Computed values

Compound, Space group, Case, expt., Functional, Result
Pd1 Pt1 Sr6, "R-3, No. 148", -, -, DFT-r2SCAN, flat-surface solar absorptance 40 %; Q_LSP (−ε′/ε″) at 633 nm 1.15; reflectance R at λ = 633 nm 67 %; luminous transmittance in daylight (10 nm film) 58 %
As1 Cl1 Se1, "P21/c, No. 14", -, -, HSE06+D3, total magnetic moment per atom 0.00 μB per atom
In3 Se2 Ta1, "P-6m2, No. 187", "wavelength: 633, thickness: 10", -, DFT-PBEsol, lowest of the three principal plasma energies 1.19 eV; reflectance R at λ = 633 nm 68 %; Q_LSP (−ε′/ε″) at 633 nm 0.26; L* 85; redness (a*) -2; CIE 1976 colour parameter b* 9
Bi1 Cu1 Sn4 Te6, "P63, No. 173", -, -, DFT-r2SCAN, density ρ 6.06 g/cm^3; energy above the lowest-energy combination of other phases 72 meV atom⁻¹; cohesive energy per atom 2.91 eV atom⁻¹
quartz (SiO2), "P3221, No. 154", -, "shear modulus 44.3 GPa (295 K, Voigt-Reuss-Hill average of measured elastic constants), Young's modulus 76 GPa (quartz, single crystal, whisker, tensile along whisker axis)", DFT-r2SCAN, shear modulus μ 44 GPa; Young's modulus 96 GPa
Hf2WTc2Os, P4/mmm, -, -, DFT-r2SCAN, formation enthalpy -0.50 eV atom⁻¹
O4 Tl2 W1, "P-3m1, No. 164", -, -, r2SCAN+rVV10, "max(⟨m_e*⟩, ⟨m_h*⟩) 2.26 m_0"
I3 O1 W1, "Immm, No. 71", -, -, DFT-r2SCAN, total magnetic moment per atom 0.00 μB per atom
ThTi2O6, P-31m, -, -, DFT-HSE06, theoretical energy band gap 4.89 eV
K2 O5 Si2, "Fdd2, No. 43", -, "K2 O5 Si2 (γ): formation enthalpy -593.5 kcal/mol, or -2.86 eV/atom (298 K)", r2SCAN+rVV10, formation enthalpy -2.75 eV atom⁻¹
Al1 C2 Ga1 Hf4, "P-6m2, No. 187", -, -, DFT-r2SCAN, atomic volume 16.4 Å³ per atom
Al1 O3 Ti1, "R32, No. 155", -, -, DFT-r2SCAN, density ρ 4.30 g/cm^3; energy above the lowest-energy combination of other phases 77 meV atom⁻¹; cohesive energy per atom 6.52 eV atom⁻¹
B1 Mg2, "Pnma, No. 62", "wavelength: 250, thickness: 10", -, "PBEsol, from the optical spectrum", intraband plasma frequency 5.40 eV
Ruddlesden–Popper Cs2PbI2Cl2, -, -, -, DD-r2SCANH with spin-orbit coupling, difference between the lowest direct and fundamental band gaps (E_dir − E_g) in DD-r2SCANH 0.00 eV
half-Heusler LiMgP, -, -, -, DFT-r2SCAN, total magnetic moment per atom 0.00 μB per atom
Co1 Dy1 In5, "P4/mmm, No. 123", -, -, DFT-r2SCAN, formation enthalpy -0.31 eV atom⁻¹
Al1 Ba1 Ge1 H1, "P3m1, No. 156", -, -, DFT-HSE06, "theoretical smallest direct band-gap energy E_g,dir 1.63 eV"
Li2AlSi3, P-4m2, -, -, DFT-r2SCAN, density ρ 2.07 g/cm^3; energy above the lowest-energy combination of other phases 154 meV atom⁻¹; cohesive energy per atom 3.50 eV atom⁻¹; density of states at the Fermi level 0.22 per eV per atom
Hf1 Mo2 Ti1, "Fm-3m, No. 225", -, -, DFT-r2SCAN, density ρ 10.28 g/cm^3; cohesive energy per atom 5.53 eV atom⁻¹; density of states at the Fermi level 1.547 per eV per atom
Cl2 S2 Zn1 Zr1, "P-3m1, No. 164", -, -, r2SCAN+D4, formation enthalpy -1.59 eV atom⁻¹
Cl2 Cr2 S1 Se1, "Pmm2, No. 25", -, -, r2SCAN+rVV10, formation enthalpy -1.22 eV atom⁻¹
C1 N1 Tl1, "R3m, No. 160", -, -, DFT-r2SCAN, total magnetic moment per atom 0.00 μB per atom
MgRhSb, F-43m, -, -, DFT (LDA), formation enthalpy -0.53 eV atom⁻¹
As1 Cu1 F7, "Imma, No. 74", -, -, DFT-HSE06, theoretical energy band gap 4.98 eV
F23 Hg6 K3 Sn4, "C2/m, No. 12", -, -, r2SCAN with independent particles and HSE06's gap, high-frequency dielectric constant ε_∞ in the independent-particle approximation 3.09; polarization anisotropy of the absorption onset 0.06 eV; maximum theoretical power conversion efficiency (PCE) of a solar absorber layer 500 nm thick 0.8 %; absorption coefficient at 589 nm 0.00 per μm
Au2S, Pn-3m, "temperature: 300, carriers: holes, doping: 19", -, strained cells' stresses (r2SCAN+rVV10), P-wave modulus (AMSET input) 87 GPa
HgSiF6, R-3, -, -, DFT-r2SCAN, clamped-ion dielectric permittivity ε(∞) 2.38; frequency of the lowest Γ-point optical mode 112 1/cm; highest zone-centre vibrational frequency including the LO shift 829 1/cm
rhombohedral BiI3, "R-3, No. 148", -, -, an optimally tuned hybrid (PBE-based), tuned short-range Hartree–Fock exchange fraction 35.7 %; spread of the Wannier function used for tuning 2.29 Å²
wolframite-type ZnWO4, -, -, "formation enthalpy -2.129 eV/atom (sanmartinite, 298 K)", r2SCAN+rVV10, formation enthalpy -2.18 eV atom⁻¹
O1 S1 Zr1, "P213, No. 198", -, -, "r2SCAN, of the electrons alone, at long wavelengths", index of refraction (n) 2.649; Δn 0.000
In1 Li1 Pd2, "Fm-3m, No. 225", -, -, DFT-r2SCAN, density ρ 8.95 g/cm^3; cohesive energy per atom 3.67 eV atom⁻¹; density of states at the Fermi level 0.387 per eV per atom
TiO2, P2/m, -, "TiO2 (rutile, P42/mnm): electronic permittivity 7.37 (weighted mean over directions)", DFT-r2SCAN, clamped-ion dielectric permittivity ε(∞) 6.37; minimum optical vibrational frequency -69 1/cm; highest zone-centre vibrational frequency including the LO shift 882 1/cm; maximum principal value of the titanium Born effective charge tensor 7.98 e; maximum refractive index n over all polarization directions 2.72